With MACE-MPA-0 (machine-learned potential), we obtain for HfMo3N4 (P2/m) (-2% biaxial strain in the (001) plane) a volume of 10.3 Å³/atom.
Calculations on SnCSi2O8 (C2) (-1.5% biaxial strain in the (001) plane) with PBEsol0 yield a calculated band gap of 5.42 eV.
Calculations on ordered W₀.₅Mo₀.₅SSe (Cm) (+1.5% biaxial strain in the (100) plane, other dimensions held) with LDA yield a hole mass (harmonic mean over directions) of 0.742 m_e.
Calculations on ordered Hf₀.₅Ti₀.₅O₂ (P2₁/m) with HSEsol yield a calculated band gap of 4.81 eV. As measured, Hf0.5Ti0.5O2 (orthorhombic, Pbcn) has an optical gap of 3.42 eV (film, annealed, indirect allowed transition, XPS Hf:Ti 0.38:0.62, optical absorption).
Calculations on Al1 As2 In2 Sb1 (P3m1) (at 6 GPa) with PBEsol yield a lowest optical phonon at the zone centre (negative if imaginary) of 19.28 cm⁻¹.
With rev-vdW-DF2, we obtain for BiMnSe3 (C2/m) an energy of formation of -0.30 eV/atom.
Calculations on Au5 In3 Se4 (C2/m) with PBE yield a density of 8.377 g/cm³, a mean distance to the nearest neighbour of 2.611 Å, a lattice constant a of 16.63 Å, a lattice constant b of 5.969 Å, a β of the conventional cell of 94.58 ° and a mean distance from the Se site to its first shell of neighbours of 2.499 Å.
Calculations on delta-tungsten carbide (-3% biaxial strain in the (0001) plane, other dimensions held) with PET-OMat-S (machine-learned potential) yield an energy relative to the unstrained cell of 57.63 meV/atom and a mean in-plane stress, positive in tension of -31.23 GPa.
With PET-MAD-S 1.6+D3(BJ) (machine-learned potential), we obtain for I1 Mg1 S2 Sc1 (I4̄m2) an energy of formation of -1.67 eV/atom.
Calculations on Ir2 Pb2 Tl1 (P3̄m1) with RPBE yield a density of states at the Fermi level of 0.330 states/eV per atom.
With PBE0@PBE, we obtain for ordered Mg₀.₅Zn₀.₅O (R3m) (-2.4% biaxial strain in the (0001) plane) a calculated smallest direct gap of 4.237 eV. As measured, Mg0.5Zn0.5O (alloy, P63mc) has a band gap of 4.5 eV (film).
With PBEsol, we obtain for Au2 In3 Ni2 Sn3 (P3m1) (+0.8% biaxial strain in the (10-10) plane) a density of states within about 0.2 eV of the Fermi level of 0.336 states/eV per atom, an energy relative to the unstrained cell of 1.079 meV/atom and a mean in-plane stress, positive in tension of 1.129 GPa.